DFT results

formula; space group; case; theory; remark; largest spin moment on one atom [μB]; measured
Mo2V2S7Se; P3m1; -; HISS; -; 1.261; -
UV2O6; P-31m; -; LDA+U; -; 1.387; -
Co2P2O7; P21/c; -; PBEsol; not the ground state; 2.538; -
SrFeO2Cl; C2/m; -; LDA+U; not the ground state; 4.217; -
ordered CaSe0.5Te0.5; P4/mmm; As incorporated on the Se sublattice, As doping level: 25%; r²SCAN; doubtful: differences from other cells or methods may come from unequal k-meshes, smearings or other settings; 0.523; -
MnNi2Al4; R-3m; Zn incorporated on the Ni sublattice, site fraction 1/8; HSE06; -; 3.652; -
NiSiO3; C2/c; (001) surface, 9.7 Å film; HSE06; -; 1.751; -
Ti2Cr2GaS8; Imm2; -; M06-SX; -; 3.154; -
CsV2S2O; P4/mmm; -; HSE06; -; 1.845; -
η-Mn3N2; I4/mmm; -; HSE06; -; 3.826; ordered moment = 3.4 μB (for Mn, 11 K, neutron powder diffraction)
YCu2O4; C2/c; -; HSE06; -; 0.644; -
Ag2FeSnSe2S2; Pc; -; TM; not the ground state; 3.178; -
CeC3O6H3; R3m; -; HISS; -; 0.953; -
SrAgCrTe3; P21/m; -; HSEsol; -; 3.432; -
Tl2MnSnTe4; I-42m; (100) facet, thickness t = 12.6 Å; optB88-vdW; not the ground state; 4.397; -
Ti2MnF9; P-3m1; -; N12; -; 4.506; -
ordered CrGaSe1.5S1.5; Cm; -; PBE0-1/3; -; 3.135; -
TiVO4; Pmma; (100) facet, thickness t = 3.8 Å; r2SCAN+D3(BJ)-ATM; doubtful: the result may have an error that comes from the set-up or the analysis; 0.841; -
KSnF3; R-3; O substituting for F, 16.7% O; HSE06; doubtful; 0.170; -
HfNb2Cr2N5; R3m; Co incorporated on the Cr sublattice (site 1 of 2), site fraction 1/8; HSE06; -; 2.597; -
CrTiHfN3; P3m1; neutral Hf vacancy, 24 atoms per supercell; M06-SX; not the ground state; 2.955; -
Ti5V3C2N2; Cm; (010) surface, 10.2 Å film; r²SCAN; doubtful: differences from other cells or methods may come from unequal k-meshes, smearings or other settings; 1.666; -
Sr2CoWO6; I4/m; -; HISS; not the ground state; 2.702; Sr2CoWO6 (P21/c): ordered moment = 2.35 μB (powder, for Co, 4 K, neutron diffraction)
normal spinel MnGa2O4; -; -; r²SCAN; not the ground state; 4.471; ordered moment = 3.6 μB (spinel, for Mn, Mn2+ on tetrahedral A sites, neutron diffraction)